Computed values

At the r²SCAN+rVV10 level, KTlAg2Br6 (R3, #146) shows a computed energy gap of 0.53 eV.
According to hybrid DFT (HSE06), LiFeP (P4/nmm, #129) has a computed energy gap of 0.32 eV.
According to hybrid DFT (HSE06), SrCrSeO6 (C2, #5) has a computed energy gap of 2.88 eV.
According to hybrid DFT (HSE06), Li6OsN4 (P42/nmc, #137) has a computed energy gap of 1.24 eV.
According to hybrid DFT (HSE06), TaRuSe4 (Pmn21, #31) has a computed energy gap of 0.00 eV.
Measurements on In0.25Ga0.75N (alloy, wurtzite, P63mc) find a band gap of 2.71 eV (film, spectroscopic ellipsometry). According to hybrid DFT (HSE06), InGa3N4 (Cm, #8) has a computed energy gap of 2.18 eV.
According to DFT (r2SCAN), Y4GaAl (C2/c) has a computed energy gap of 0.00 eV.
According to DFT (r2SCAN), Ca2Au9Zn3 (C222, #21) has a computed energy gap of 0.00 eV.